DFT results

Q: What does r²SCAN+rVV10 give for rock-salt cesium iodide?
A: The formation energy per atom is -1.76 eV atom⁻¹.
When CsI (B2, Pm-3m) is measured, the formation enthalpy is -1.745 eV/atom (298 K).

Q: What does r2SCAN give for dilead molybdate (Pb₂MoO₅) (space group Cc)?
A: The formation energy per atom is -1.75 eV atom⁻¹.
In experiments on Pb2MoO5 (C2/m), the formation enthalpy is -1274 kJ/mol, or -1.651 eV/atom (298.15 K, solution calorimetry).

Task: estimate the HSE06+D3 result for rock-salt cadmium sulfide.
Answer: formation energy per atom -0.70 eV atom⁻¹
Measurements on CdS (P63mc) find a formation enthalpy of -161.9 kJ/mol (single crystal, 298 K).

Task: estimate the r²SCAN+rVV10 result for HgRb₂Te₂ (space group C2/m).
Answer: formation energy per atom -0.85 eV atom⁻¹

Q: What does r²SCAN+rVV10 give for Cs₂B₁₂Br₁₂ (space group R-3)?
A: The formation energy per atom is -0.77 eV atom⁻¹.

Q: What does r²SCAN+rVV10 give for CaSbTe₂ (space group P4/mmm)?
A: The formation energy per atom is -0.91 eV atom⁻¹.

Task: estimate the r2SCAN result for SrPdAg4 (space group P-6m2).
Answer: formation energy per atom -0.28 eV atom⁻¹

Task: estimate the r²SCAN+rVV10 result for AuCuRb₂Cl₆ (space group I4/mmm).
Answer: formation energy per atom -1.36 eV atom⁻¹

Task: estimate the r²SCAN+rVV10 result for PbCl2-type BaBrCl (space group Pnma).
Answer: formation energy per atom -2.83 eV atom⁻¹

Task: estimate the r2SCAN result for Fe₂YH (space group C2/m).
Answer: formation energy per atom -0.09 eV atom⁻¹

Q: What does r2SCAN give for Ti2ReB2 (space group P4/mbm)?
A: The formation energy per atom is -0.90 eV atom⁻¹.

Q: What does r2SCAN give for europium carbodiimide (EuCN₂) (space group Pnma)?
A: The formation energy per atom is -0.93 eV atom⁻¹.

Q: What does r2SCAN give for sodium hexafluorophosphate (NaPF₆) (space group R-3)?
A: The formation energy per atom is -2.96 eV atom⁻¹.

Q: What does PBE give for half-Heusler PdTiSb?
A: The formation energy per atom is -0.48 eV atom⁻¹.

Task: estimate the r²SCAN+rVV10 result for TlSbP₂S₆ (space group P2₁).
Answer: formation energy per atom -0.39 eV atom⁻¹

Q: What does r2SCAN give for Zn₂CaAsP (space group Pnma)?
A: The formation energy per atom is -0.74 eV atom⁻¹.

Q: What does r²SCAN+rVV10 give for GaIn₂Pt₂Pd (space group Cmmm)?
A: The formation energy per atom is -0.52 eV atom⁻¹.

Q: What does HSE06 give for Zr₃Y₂O₉ (space group P1)?
A: The formation energy per atom is -3.65 eV atom⁻¹.

Q: What does r²SCAN+rVV10 give for LuCsS₂ (space group R-3m)?
A: The formation energy per atom is -2.12 eV atom⁻¹.

Task: estimate the r²SCAN+rVV10 result for CsGeSe3 (space group C2/c).
Answer: formation energy per atom -0.70 eV atom⁻¹

Task: estimate the r2SCAN result for Cu₂BaTe₂ (space group I4/mmm).
Answer: formation energy per atom -0.81 eV atom⁻¹

Task: estimate the r²SCAN+rVV10 result for B1 lutetium nitride.
Answer: formation energy per atom -2.16 eV atom⁻¹
Experiment gives it a formation enthalpy of -1.57 eV/atom (NaCl type).

Q: What does r2SCAN give for InNa₃SiS₄ (space group P2₁)?
A: The formation energy per atom is -1.06 eV atom⁻¹.

Task: estimate the r²SCAN+rVV10 result for Na4Bi2Te (space group C2/m).
Answer: formation energy per atom -0.66 eV atom⁻¹

Task: estimate the r²SCAN+rVV10 result for AgBa₂F₆ (space group I4/mmm).
Answer: formation energy per atom -3.23 eV atom⁻¹

Task: estimate the r²SCAN+rVV10 result for BiSnTe (space group P4/nmm).
Answer: formation energy per atom -0.12 eV atom⁻¹

Task: estimate the r2SCAN result for Au₃Pd₂Ca (space group P6/mmm).
Answer: formation energy per atom -0.50 eV atom⁻¹

Q: What does r2SCAN give for NaSbP₂Se₆ (space group R3)?
A: The formation energy per atom is -0.41 eV atom⁻¹.

Task: estimate the r²SCAN+rVV10 result for VCa₂N₃ (space group C2/c).
Answer: formation energy per atom -1.47 eV atom⁻¹

Task: estimate the r2SCAN result for LaTaTeO6 (space group P321).
Answer: formation energy per atom -2.62 eV atom⁻¹

Q: What does r2SCAN give for YThB2N2 (space group Amm2)?
A: The formation energy per atom is -1.38 eV atom⁻¹.

Task: estimate the r2SCAN result for WO3 (space group Ima2).
Answer: formation energy per atom -2.31 eV atom⁻¹
In the lab, WO3 (P21/c) shows a formation enthalpy of -200 kcal/mol.